Computed values

At the PBEsol level, GaAlP2 (space group P-4m2) (+2.4% biaxial strain in the (110) plane) shows an a-axis lattice constant of 3.861 angstrom, a unit-cell parameter c of 5.581 angstrom, a density ρ of 3.171 g/cc, an average nearest-neighbor distance of 2.381 angstrom, a shortest bond length from Al to its first coordination sphere of 2.384 angstrom and a maximum first-shell bond length around aluminum of 2.384 angstrom. At the PBE level, orthorhombic PZT 50/50 (Pb<sub>2</sub>ZrTiO<sub>6</sub>) (space group Pmm2) shows an a-axis lattice constant of 4.066 angstrom, a cell parameter along the b axis of 5.776 angstrom, a unit-cell parameter c of 5.943 angstrom, a density ρ of 7.727 g/cc and an average nearest-neighbor distance of 2.050 angstrom. According to PBEsol, tetragonal HfZr<sub>3</sub>O<sub>8</sub> (space group I-42m) (at 3 GPa) has an a-axis lattice constant of 5.043 angstrom, a unit-cell parameter c of 10.27 angstrom, a density ρ of 7.375 g/cc, an average nearest-neighbor distance of 2.068 angstrom, a shortest bond length from Hf to its first coordination sphere of 2.063 angstrom and a maximum first-shell bond length around hafnium of 2.063 angstrom. In experiments on unstrained NiS (NiAs type, P63/mmc), the density is 5.5 g/cm³. In experiments on unstrained NiS (β, hP4, P63/mmc), a = 3.43 Å. At the PBEsol level, α-nickel monosulfide (space group P6<sub>3</sub>/mmc) (+2.4% biaxial strain in the (0001) plane) shows an a-axis lattice constant of 3.487 angstrom, a unit-cell parameter c of 4.971 angstrom, a density ρ of 5.757 g/cc, an average nearest-neighbor distance of 2.366 angstrom, a shortest bond length from Ni to its first coordination sphere of 2.366 angstrom and a maximum first-shell bond length around nickel of 2.485 angstrom. At the PBEsol level, monoclinic Ni<sub>2</sub>PAs (space group C2/m) (at 8 GPa) shows an a-axis lattice constant of 11.34 angstrom, a cell parameter along the b axis of 3.449 angstrom, a unit-cell parameter c of 5.966 angstrom, a density ρ of 7.428 g/cc, an average nearest-neighbor distance of 2.268 angstrom and a shortest bond length from Ni to its first coordination sphere of 2.225 angstrom. According to rev-vdW-DF2, hexagonal MoReSe<sub>4</sub> (space group P-6m2) has an a-axis lattice constant of 3.306 angstrom, a unit-cell parameter c of 12.85 angstrom, a density ρ of 8.166 g/cc and an average nearest-neighbor distance of 2.537 angstrom. Experiment gives AlSb (F-43m) a density of 4.26 g/cm³ (300 K). According to rev-vdW-DF2, tetragonal aluminum antimonide (AlSb) (space group P4/nmm) has an a-axis lattice constant of 3.136 angstrom, a unit-cell parameter c of 9.384 angstrom, a density ρ of 5.354 g/cc and an average nearest-neighbor distance of 2.978 angstrom. At the PBE level, cubic Nb<sub>3</sub>Fe<sub>20</sub>B<sub>6</sub> (space group Fm-3m) shows an a-axis lattice constant of 10.70 angstrom. As measured, LiCo2O4 (P2/m) has a = 4.866, b = 2.81, c = 5.058 Å (X-ray powder diffraction, on the paper's own axes). At the PBE level, LiCo2O4 (space group P2/m) shows an a-axis lattice constant of 4.864 angstrom, a cell parameter along the b axis of 2.830 angstrom, a unit-cell parameter c of 5.139 angstrom, a density ρ of 4.705 g/cc, an average nearest-neighbor distance of 1.924 angstrom and an interaxial angle β in the conventional cell of 109.6 degrees. Measurements on YCl3 (C2/m) at ambient pressure find a density of 2.67 g/cm³. According to r2SCAN, hexagonal yttrium(III) chloride (YCl<sub>3</sub>) (space group P6<sub>3</sub>/m) (at 1 GPa) has an a-axis lattice constant of 7.351 angstrom, a unit-cell parameter c of 3.994 angstrom, a density ρ of 3.469 g/cc, an average nearest-neighbor distance of 2.772 angstrom, a shortest bond length from Y to its first coordination sphere of 2.772 angstrom and a maximum first-shell bond length around yttrium of 2.926 angstrom. At the PBE+D3(BJ) level, trigonal NbWSe<sub>3</sub>Te (space group P3m1) shows an a-axis lattice constant of 3.386 angstrom, a unit-cell parameter c of 12.98 angstrom, a density ρ of 8.261 g/cc, an average nearest-neighbor distance of 2.595 angstrom, a shortest bond length from Nb to its first coordination sphere of 2.565 angstrom and a maximum first-shell bond length around niobium of 2.772 angstrom. At the PBE level, hexagonal YNi<sub>4</sub>Al (space group P-6m2) shows an a-axis lattice constant of 5.064 angstrom, a unit-cell parameter c of 3.865 angstrom, a density ρ of 6.784 g/cc, an average nearest-neighbor distance of 2.501 angstrom, a shortest bond length from Al to its first coordination sphere of 2.435 angstrom and a maximum first-shell bond length around aluminum of 2.435 angstrom.